First-principles data

Q: What does DFT (PBE) give for WZ indium(III) phosphide?
A: The unit-cell parameter a is 4.206 Å and the c-axis lattice parameter is 6.901 Å.
Experimentally, InP (P63mc) has a = 4.142, c = 6.801 Å (nanostructure, X-ray diffraction).

Task: estimate the DFT (r2SCAN) result for Li1 Na1 Nb2 O6 [R3, rhombohedral].
Answer: unit-cell parameter a 5.340 Å and c-axis lattice parameter 13.87 Å

Q: What does DFT (r2SCAN) give for rock-salt barium sulphide?
A: The unit-cell parameter a is 6.422 Å.
Measurements on it find a = 6.35 Å (rock salt, 298 K).

Q: What does rev-vdW-DF2 give for β-magnesium dichloride [P-3m1, trigonal]?
A: The unit-cell parameter a is 3.630 Å and the c-axis lattice parameter is 5.801 Å.
When it is measured, a = 3.641, c = 5.927 Å (diffraction).